First-principles data

HSE06 predicts that TiGe [#186] (in the SnGe lattice) has a computed electronic band gap of 1.1 eV.
mBJ predicts that spinel Ni2GeO4 (treated as non-magnetic) has a computed electronic band gap of 0.0 eV.
PBEsol gives ZrP2S6 [#43] (in the TiP2S6 lattice) a computed electronic band gap of 1.9 eV.
PBE predicts that Co2Ni2SiGe [#6] (uniaxial [001] strain of +1.5%) has a computed electronic band gap of 0.0 eV.
HSE06 predicts that Sc3Ga2N5 [C2/m] (on the lattice of Sc3Al2N5) has a computed electronic band gap of 2.3 eV.
PBEsol gives cubic double perovskite Rb2KBiF6 a computed electronic band gap of 4.6 eV.
r2SCAN gives TiSiC2 [P63mc] a computed electronic band gap of 1.5 eV.
PBEsol gives AlPNAs [#187] a computed electronic band gap of 0.0 eV.
Measurements on unstrained SiC (4H, P63mc) find a band gap of 3.3 eV (indirect). HSE06@PBE predicts that 10H-SiC [#156] (under uniaxial strain of +3.6% in the [1-100] direction, other dimensions fixed) has a computed electronic band gap of 2.7 eV.
HSE06@PBE gives AsF5 [#194] a computed electronic band gap of 7.4 eV.
TPSS gives PbBi [#221] a computed electronic band gap of 0.0 eV.
HSE06@PBE predicts that Pb2MoWO8 [#82] (uniaxial [110] strain of -1%) has a computed electronic band gap of 4.0 eV.
PBE+D3 predicts that Zn4Te2SSe [Amm2] (at 6 GPa) has a computed electronic band gap of 1.0 eV.
PBE+D3(BJ) predicts that ordered BiTe0.5Se0.5 [#156] (uniaxial [11-20] strain of +1.5%) has a computed electronic band gap of 0.0 eV.
LDA predicts that HfSSe [P3m1] has a computed electronic band gap of 0.3 eV.
PBE0 gives Mg2ZrGeO6 [#25] a computed electronic band gap of 4.6 eV.
HSEsol predicts that CdZnSeTe [#156] has a computed electronic band gap of 1.4 eV.
Measurements on PbS (Fm-3m) find a band gap of 0.41 eV (powder, diffuse reflectance). GW (G0W0@PBEsol) predicts that B1 PbS has a computed electronic band gap of 0.6 eV.
As measured, TiO2 (P42/mnm) has a band gap of 3.05 eV (rutile). r2SCAN predicts that rutile TiO2 [#136] has a computed electronic band gap of 2.2 eV.
PBE0@PBE predicts that CaMg2As2 [#164] has a computed electronic band gap of 2.6 eV.
HSE06 predicts that AlNbO4 [#4] has a computed electronic band gap of 4.0 eV.
HSE06@PBE gives Li2TaNbO6 [#148] (biaxial ε∥ = -3%, (0001) plane) a computed electronic band gap of 4.8 eV.
HSEsol predicts that LaSb5O12 [#166] (biaxial ε∥ = +2.4%, (0001) plane) has a computed electronic band gap of 4.2 eV.
HSE06 predicts that WMoSTe3 [P3m1] has a computed electronic band gap of 0.7 eV.
PBE gives tetragonal SrC2 [#139] a computed electronic band gap of 1.7 eV.
As measured, unstrained PdSe2 (layered pentagonal, Pbca) has a band gap of 0.5 eV (optical transmission and reflection). r2SCAN predicts that pyrite-type PdSe2 (biaxial ε∥ = -1.5%, (110) plane) has a computed electronic band gap of 0.0 eV.
revPBE gives YScGaN3 [P3m1] (+1% uniaxial strain along [11-20]) a computed electronic band gap of 0.8 eV.
PBE gives Pt2Ni3Cu5 [C2/m] (-3% uniaxial strain along [100]) a computed electronic band gap of 0.0 eV.
PBE gives BAl3N4 [P-43m] a computed electronic band gap of 3.4 eV.
GW (G0W0@PBE) gives Cs2PdC2 [#164] a computed electronic band gap of 2.4 eV.
PBE gives TaNb2VO10 [Pm] (at 6 GPa) a computed electronic band gap of 1.0 eV.
HSEsol predicts that CdZnO2 [P-4m2] (+1.5% uniaxial strain along [100]) has a computed electronic band gap of 1.3 eV.